DFT results

Formula; Symmetry; System; Theory; Remark; Result; experiment
carbon (C); -; 2D form, uniaxial strain of -1% in the sheet plane, transverse to the shortest primitive vector; revPBE; doubtful: the k-mesh, or the interpolation on it, may be too coarse; "strain energy 2.892 meV atom⁻¹; σ2D (uniaxial, tensile positive) -3.188 N/m"; -
A15 V3Au; Pm-3n; -; DFT (r2SCAN); -; V/N 14.2 A^3/atom; V3Au (Pm-3m): volume 15.57 Å³/atom (diffraction)
IrNb3; No. 223; -; PET-OMAD-S (machine-learned potential); -; V/N 16.7 A^3/atom; volume 16.89 Å³/atom (diffraction)
alpha-tungstic oxide; No. 129; +2.25% axial strain along [001] at fixed cross-section; HSE06@PBE; -; calculated band gap Eg 2.20 eV; unstrained WO3 (phase not stated): band gap 2.8 eV (indirect, approximate)